ZnAs (Pbca): calculated and measured properties

### Lattice thermal conductivity at 300 K
| source | value | notes |
|---|---|---|
| Boltzmann equation in PET-MAD, on a structure that the potential relaxed and DFT didn't, by the Boltzmann equation in a learned potential | 3.34 W/(m K) | calculated |
| measured | 2 W/(m K) | thermal conductivity, 295 K, total conductivity measured at 2-400 K |